Computed values

Q: What does GGA-PBEsol give for RhRuZrMg [P-42m]?
A: The B_0 is 163 GPa.

Task: estimate the vdW-DF2 result for TiGeO4 [I-4].
Answer: B_0 11 GPa

Task: estimate the r²SCAN+rVV10 result for PbAs [P-3m1].
Answer: volume per atom 29.7 Å3/atom

Task: estimate the BLYP result for TiMnF6 [R-3].
Answer: largest atomic spin magnetic moment 4.475 Bohr magnetons

Task: estimate the GGA-PBEsol result for MgPb3TeSSe2 [C2/m].
Answer: volume per atom 27.0 Å3/atom

Q: What does r²SCAN give for Ga4NP2As [Cm] (+3% uniaxial strain along [001], other dimensions held)?
A: The average distance from each atom to its closest neighbor is 2.197 Å, the min. N–1NN distance is 1.986 Å and the longest N–X distance (X = first-shell neighbor) is 2.154 Å.

Q: What does r²SCAN+D3(BJ) give for C10H6O6 [C2/c] (external pressure of 3 GPa)?
A: The volume per atom is 8.6 Å3/atom.
When C10H6O6 (C2/c) at ambient pressure is measured, the volume is 10.47 Å³/atom (296 K, diffraction).

Task: estimate the SevenNet-l3i5 (machine-learned potential) result for TiSiP [P4/nmm] (remark: without LO-TO splitting).
Answer: highest-frequency Γ mode without LO–TO splitting 437 cm^-1

Q: What does GGA-PBEsol give for CuPdPtCo [P4mm] (120-degree spiral spin configuration)?
A: The net magnetic moment μ is 0.00 μB/atom.

Task: estimate the GGA-PBEsol result for ZnAuLa [Pnma].
Answer: E_f -0.66 eV/atom

Q: What does GGA-PBEsol give for CoKBr3 [P63/mmc] (without spin polarization)?
A: The calculated band gap is 0.00 eV.

Task: estimate the HSE result for PdCoPt6Fe8 [P-1] (external pressure of 15 GPa).
Answer: net magnetic moment μ 1.94 μB/atom

Q: What does GGA-PBEsol give for Y3ScPt4Ag4 [Cm] (+1.2% uniaxial strain along [100])?
A: The N(E) within ~0.4 eV of E_F is 0.482 states/eV per atom, the strain energy is 0.903 meV per atom and the uniaxial tensile stress (negative in compression) is 1.151 GPa.

Task: estimate the GGA-PBEsol result for Rh3Cr2 [I4/mmm].
Answer: density 10.35 g/cm3, average distance from each atom to its closest neighbor 2.501 Å, lattice parameter along the a axis 3.057 Å, c-axis length 14.17 Å and mean distance d_avg of the 14 nearest atoms from the Cr site 2.749 Å

Task: estimate the HSE result for Mo4MgCa3O16 [C2] (+3% [001]/[010] shear strain).
Answer: calculated band gap 4.24 eV

Q: What does SevenNet-0 (machine-learned potential) give for AuCaF5 [P-1] (remark: without LO-TO splitting)?
A: The highest-frequency Γ mode without LO–TO splitting is 558 cm^-1.